Computed values

WMoSe4 (P-6m2), +3.6% biaxial strain parallel to (0001), zero out-of-plane strain by HSE06 => computed minimum direct band gap 1.452 eV; vs expt.: unstrained WMoSe4 (alloy, P63/mmc): smallest direct gap 1.6 eV (80 K, reflectance)
InTaC2 (P63mc) by HSE06 => computed minimum direct band gap 2.495 eV
KLiTa2O6 (R3) by PBEsol => computed minimum direct band gap 2.818 eV
LaY2LuO6 (Pm), shear strain of +6.75% between the [001] and [010] directions by HSE06@PBE => computed minimum direct band gap 5.915 eV
Rb2FBr (P4/mbm), -0.5% axial strain in the [100] direction by r2SCAN => computed minimum direct band gap 4.419 eV
LaLuAl2O6 (P21/c) by PBEsol => computed minimum direct band gap 3.285 eV
wurtzite GaN (P63mc), on the lattice of AlN by PBEsol => computed minimum direct band gap 2.454 eV; vs expt.: unstrained GaN (hexagonal, P63mc): band gap 3.4 eV
ZrSe2 (zirconium(IV) selenide), freestanding sheet, uniaxially strained in-plane by +6%, normal to a shortest lattice vector by PBEsol => computed minimum direct band gap 0.671 eV